r2SCAN run on monoclinic MgPtAu2O4 [P2/m] finished: high-frequency relative permittivity = 10.6, vibrational part of the static dielectric constant = 2.32, optical index n = 3.26, n_max − n_min = 0.553, below-bandgap Fresnel reflectance = 0.281, electronic part of the polarisability (α_el) = 18.6 Å³ per formula unit
r2SCAN+U and HSE06 run on monoclinic MgCrF5 [C2/c] finished: high-frequency relative permittivity = 2.18, vibrational part of the static dielectric constant = 9.24, optical index n = 1.48, n_max − n_min = 0.017, below-bandgap Fresnel reflectance = 0.037, electronic part of the polarisability (α_el) = 5.64 Å³ per formula unit
HSE06 run on triclinic BiCuMo2O8 [P1] finished: high-frequency relative permittivity = 6.10, optical index n = 2.47, n_max − n_min = 0.382, below-bandgap Fresnel reflectance = 0.179, electronic part of the polarisability (α_el) = 23.7 Å³ per formula unit
HSE06 run on spinel MnCr2O4 finished: high-frequency relative permittivity = 4.43, optical index n = 2.11, n_max − n_min = 0.000, below-bandgap Fresnel reflectance = 0.127, electronic part of the polarisability (α_el) = 9.61 Å³ per formula unit
HSE06 run on CoRhF6 [P-1] finished: high-frequency relative permittivity = 3.76, optical index n = 1.94, n_max − n_min = 0.421, below-bandgap Fresnel reflectance = 0.102, electronic part of the polarisability (α_el) = 11.1 Å³ per formula unit
HSE06 run on orthorhombic FeAs4 [C2221] finished: high-frequency relative permittivity = 17.8, optical index n = 4.21, n_max − n_min = 0.028, below-bandgap Fresnel reflectance = 0.380, electronic part of the polarisability (α_el) = 17.8 Å³ per formula unit
r2SCAN run on half-Heusler VCoSn [F-43m] finished: high-frequency relative permittivity = 27.5, vibrational part of the static dielectric constant = 16.8, optical index n = 5.25, n_max − n_min = 0.000, below-bandgap Fresnel reflectance = 0.462, electronic part of the polarisability (α_el) = 10.3 Å³ per formula unit
r2SCAN run on tetragonal BaCdPF [P4/nmm] finished: high-frequency relative permittivity = 6.47, vibrational part of the static dielectric constant = 10.5, optical index n = 2.54, n_max − n_min = 0.572, below-bandgap Fresnel reflectance = 0.190, electronic part of the polarisability (α_el) = 13.9 Å³ per formula unit
HSE06 run on monoclinic Cu2MgF8 [P21/c] finished: high-frequency relative permittivity = 2.52, optical index n = 1.59, n_max − n_min = 0.283, below-bandgap Fresnel reflectance = 0.052, electronic part of the polarisability (α_el) = 10.5 Å³ per formula unit
HSE06 run on orthorhombic Rb2TeSe2 [Cmc21] finished: high-frequency relative permittivity = 5.73, optical index n = 2.39, n_max − n_min = 0.820, below-bandgap Fresnel reflectance = 0.169, electronic part of the polarisability (α_el) = 25.2 Å³ per formula unit
HSE06 run on Hf2ON2 [I4/mmm] finished: high-frequency relative permittivity = 4.58, optical index n = 2.14, n_max − n_min = 0.326, below-bandgap Fresnel reflectance = 0.132, electronic part of the polarisability (α_el) = 11.2 Å³ per formula unit
r2SCAN+U and HSE06 run on orthorhombic ZnCrRhO4 [Imma] finished: high-frequency relative permittivity = 4.99, vibrational part of the static dielectric constant = 4.31, optical index n = 2.23, n_max − n_min = 0.111, below-bandgap Fresnel reflectance = 0.145, electronic part of the polarisability (α_el) = 10.2 Å³ per formula unit
r2SCAN run on monoclinic Cu2SiS3 finished: high-frequency relative permittivity = 8.04, vibrational part of the static dielectric constant = 1.99, optical index n = 2.83, n_max − n_min = 0.143, below-bandgap Fresnel reflectance = 0.229, electronic part of the polarisability (α_el) = 17.5 Å³ per formula unit
r2SCAN and r2SCAN+rVV10 run on orthorhombic RbTbCdTe3 [Cmcm] finished: high-frequency relative permittivity = 6.23, vibrational part of the static dielectric constant = 6.06, optical index n = 2.50, n_max − n_min = 0.408, below-bandgap Fresnel reflectance = 0.183, electronic part of the polarisability (α_el) = 32.0 Å³ per formula unit
HSE06 run on TlH2PO3 [Pna21] finished: high-frequency relative permittivity = 2.90, optical index n = 1.70, n_max − n_min = 0.024, below-bandgap Fresnel reflectance = 0.067, electronic part of the polarisability (α_el) = 9.34 Å³ per formula unit
r2SCAN and r2SCAN+rVV10 run on rhombohedral InIrSe3 [R-3] finished: high-frequency relative permittivity = 13.8, vibrational part of the static dielectric constant = 8.40, optical index n = 3.71, n_max − n_min = 0.317, below-bandgap Fresnel reflectance = 0.331, electronic part of the polarisability (α_el) = 23.6 Å³ per formula unit
r2SCAN run on orthorhombic ZnInAlO4 [Cmcm] finished: high-frequency relative permittivity = 3.68, vibrational part of the static dielectric constant = 7.95, optical index n = 1.92, n_max − n_min = 0.030, below-bandgap Fresnel reflectance = 0.099, electronic part of the polarisability (α_el) = 9.08 Å³ per formula unit
HSE06 run on In7RhGeO8 [F-43m] finished: high-frequency relative permittivity = 6.14, optical index n = 2.48, n_max − n_min = 0.000, below-bandgap Fresnel reflectance = 0.180, electronic part of the polarisability (α_el) = 39.3 Å³ per formula unit
HSE06 run on AlPO4 [P6222] finished: high-frequency relative permittivity = 2.16, optical index n = 1.47, n_max − n_min = 0.006, below-bandgap Fresnel reflectance = 0.036, electronic part of the polarisability (α_el) = 5.67 Å³ per formula unit; vs experiment: AlPO4 (P3221): electronic permittivity 2.35 (along c, optical value quoted from Weber's handbook); AlPO4 (berlinite, P3121): refractive index 1.524 (at 589 nm)
r2SCAN run on orthorhombic Y2Ti2O7 [Cmc21] finished: high-frequency relative permittivity = 4.81, vibrational part of the static dielectric constant = 30.3, optical index n = 2.19, n_max − n_min = 0.040, below-bandgap Fresnel reflectance = 0.140, electronic part of the polarisability (α_el) = 17.3 Å³ per formula unit; vs experiment: Y2Ti2O7 (Fd-3m): refractive index 2.34 (quoted bulk value)
r2SCAN and r2SCAN+rVV10 run on orthorhombic Ba2OS [Pmn21] finished: high-frequency relative permittivity = 4.27, vibrational part of the static dielectric constant = 12.8, optical index n = 2.07, n_max − n_min = 0.013, below-bandgap Fresnel reflectance = 0.121, electronic part of the polarisability (α_el) = 13.4 Å³ per formula unit
HSE06 run on cubic AgAlCr4S8 [F-43m] finished: high-frequency relative permittivity = 7.55, optical index n = 2.75, n_max − n_min = 0.000, below-bandgap Fresnel reflectance = 0.217, electronic part of the polarisability (α_el) = 42.0 Å³ per formula unit
r2SCAN+U and HSE06 run on monoclinic Ga2V3O8 [C2/c] finished: high-frequency relative permittivity = 4.60, vibrational part of the static dielectric constant = 10.0, optical index n = 2.14, n_max − n_min = 0.167, below-bandgap Fresnel reflectance = 0.132, electronic part of the polarisability (α_el) = 18.2 Å³ per formula unit
HSE06 run on trigonal Ca2NiMnO6 [P312] finished: high-frequency relative permittivity = 4.53, optical index n = 2.13, n_max − n_min = 0.649, below-bandgap Fresnel reflectance = 0.130, electronic part of the polarisability (α_el) = 16.0 Å³ per formula unit